chalcopyrite zinc germanium diarsenide, start: r²SCAN by G0W0 from r2SCAN => least direct gap by G0W0 from r2SCAN 1.02 eV, excess of the least direct gap over the band gap by G0W0 from r2SCAN 0.00 eV [experimental value: band gap = 1.15 eV]
magnesium cadmium oxide (MgCdO2) (R-3m), start: r²SCAN by G0W0 from r2SCAN => least direct gap by G0W0 from r2SCAN 3.94 eV, excess of the least direct gap over the band gap by G0W0 from r2SCAN 0.55 eV
KCd(NO2)3 (R3) by G0W0 from r2SCAN => least direct gap by G0W0 from r2SCAN 5.72 eV, excess of the least direct gap over the band gap by G0W0 from r2SCAN 0.01 eV
caustic soda (NaOH) (Imm2) by G0W0 from r2SCAN => least direct gap by G0W0 from r2SCAN 7.60 eV, excess of the least direct gap over the band gap by G0W0 from r2SCAN 0.00 eV
Na2Ca2NCl3 (P-3m1) by G0W0 from r2SCAN => least direct gap by G0W0 from r2SCAN 4.10 eV, excess of the least direct gap over the band gap by G0W0 from r2SCAN 0.04 eV
RbNa3HF3 (Pm-3m), start: r²SCAN by G0W0 from r2SCAN => least direct gap by G0W0 from r2SCAN 8.53 eV, excess of the least direct gap over the band gap by G0W0 from r2SCAN 0.13 eV
YOBr3 (Cmc2_1), start: r²SCAN by G0W0 from r2SCAN => least direct gap by G0W0 from r2SCAN 3.35 eV, excess of the least direct gap over the band gap by G0W0 from r2SCAN 0.00 eV
cesium yttrium actinium oxide (Cs2YAcO4) (P3m1), start: r²SCAN by G0W0 from r2SCAN => least direct gap by G0W0 from r2SCAN 4.51 eV, excess of the least direct gap over the band gap by G0W0 from r2SCAN 0.00 eV
tungsten(IV) sulfide (WS2) (R-3m), start: r²SCAN by G0W0 from r2SCAN => least direct gap by G0W0 from r2SCAN 2.43 eV, excess of the least direct gap over the band gap by G0W0 from r2SCAN 0.66 eV [experimental value: WS2 (P63/mmc): smallest direct gap = 1.98 eV (300 K, A exciton transition energy, exciton binding not added)]
indium aluminum selenide (In3AlSe6) (P1) by G0W0 from r2SCAN => least direct gap by G0W0 from r2SCAN 2.48 eV, excess of the least direct gap over the band gap by G0W0 from r2SCAN 0.04 eV
magnesium cadmium selenide (MgCd4Se5) (I-4), start: r²SCAN by G0W0 from r2SCAN => least direct gap by G0W0 from r2SCAN 2.31 eV, excess of the least direct gap over the band gap by G0W0 from r2SCAN 0.00 eV
Ba2PbZrO6 (P4/mbm), start: r²SCAN by G0W0 from r2SCAN => least direct gap by G0W0 from r2SCAN 2.11 eV, excess of the least direct gap over the band gap by G0W0 from r2SCAN 0.00 eV
radium titanium oxide (Ra2TiO4) (C2/m) by G0W0 from r2SCAN => least direct gap by G0W0 from r2SCAN 5.60 eV, excess of the least direct gap over the band gap by G0W0 from r2SCAN 0.10 eV
rubidium silver phosphide (Rb2AgP) (Cmcm), start: r²SCAN by G0W0 from r2SCAN => least direct gap by G0W0 from r2SCAN 2.09 eV, excess of the least direct gap over the band gap by G0W0 from r2SCAN 0.00 eV
Li2BaSiS4 (I-42m) by G0W0 from r2SCAN => least direct gap by G0W0 from r2SCAN 4.65 eV, excess of the least direct gap over the band gap by G0W0 from r2SCAN 0.00 eV
RbTiO2(OH) (Pm) by G0W0 from r2SCAN => least direct gap by G0W0 from r2SCAN 6.09 eV, excess of the least direct gap over the band gap by G0W0 from r2SCAN 0.00 eV
La4O4SeS (P-3m1), start: r²SCAN by G0W0 from r2SCAN => least direct gap by G0W0 from r2SCAN 4.63 eV, excess of the least direct gap over the band gap by G0W0 from r2SCAN 0.61 eV
trisodium trithioarsenite (Na3AsS3) (R3c) by G0W0 from r2SCAN => least direct gap by G0W0 from r2SCAN 4.01 eV, excess of the least direct gap over the band gap by G0W0 from r2SCAN 0.12 eV
Li3Sb(BO3)2 (P21/c) by G0W0 from r2SCAN => least direct gap by G0W0 from r2SCAN 4.53 eV, excess of the least direct gap over the band gap by G0W0 from r2SCAN 0.00 eV
cubic boron antimonide by G0W0 from r2SCAN => least direct gap by G0W0 from r2SCAN 3.33 eV, excess of the least direct gap over the band gap by G0W0 from r2SCAN 2.02 eV
GaTeBr (P3m1), start: r²SCAN by G0W0 from r2SCAN => least direct gap by G0W0 from r2SCAN 3.10 eV, excess of the least direct gap over the band gap by G0W0 from r2SCAN 0.00 eV
Y(CO3)F (P-62c) by G0W0 from r2SCAN => least direct gap by G0W0 from r2SCAN 8.12 eV, excess of the least direct gap over the band gap by G0W0 from r2SCAN 0.02 eV
MgCdGeSe4 (Pnma), start: r²SCAN by G0W0 from r2SCAN => least direct gap by G0W0 from r2SCAN 2.06 eV, excess of the least direct gap over the band gap by G0W0 from r2SCAN 0.00 eV
NaI (P63/mmc) by G0W0 from r2SCAN => least direct gap by G0W0 from r2SCAN 6.15 eV, excess of the least direct gap over the band gap by G0W0 from r2SCAN 0.00 eV [experimental value: NaI (Fm-3m): band gap = 5.9 eV (at an uncertain temperature)]
potassium lithium hafnium telluride (K2Li2HfTe4) (C2/m), start: r²SCAN by G0W0 from r2SCAN => least direct gap by G0W0 from r2SCAN 1.60 eV, excess of the least direct gap over the band gap by G0W0 from r2SCAN 0.00 eV
RbHClF (R3m) by G0W0 from r2SCAN => least direct gap by G0W0 from r2SCAN 8.84 eV, excess of the least direct gap over the band gap by G0W0 from r2SCAN 0.04 eV
MgIn2Se4 (Fd-3m), start: r²SCAN by G0W0 from r2SCAN => least direct gap by G0W0 from r2SCAN 2.08 eV, excess of the least direct gap over the band gap by G0W0 from r2SCAN 0.00 eV
Li4ScTaO6 (Immm) by G0W0 from r2SCAN => least direct gap by G0W0 from r2SCAN 5.95 eV, excess of the least direct gap over the band gap by G0W0 from r2SCAN 0.05 eV
LuBi2O4Cl (P4/mmm), start: r²SCAN by G0W0 from r2SCAN => least direct gap by G0W0 from r2SCAN 3.12 eV, excess of the least direct gap over the band gap by G0W0 from r2SCAN 0.12 eV
Ca4MgSi2N6 (C2/m), start: r²SCAN by G0W0 from r2SCAN => least direct gap by G0W0 from r2SCAN 4.42 eV, excess of the least direct gap over the band gap by G0W0 from r2SCAN 0.42 eV
CsLaO2 (P63/mmc) by G0W0 from r2SCAN => least direct gap by G0W0 from r2SCAN 4.74 eV, excess of the least direct gap over the band gap by G0W0 from r2SCAN 0.03 eV
Na2Sr2Ti4VSi2O16(PO4) (P1) by G0W0 from r2SCAN => least direct gap by G0W0 from r2SCAN 5.13 eV, excess of the least direct gap over the band gap by G0W0 from r2SCAN 0.08 eV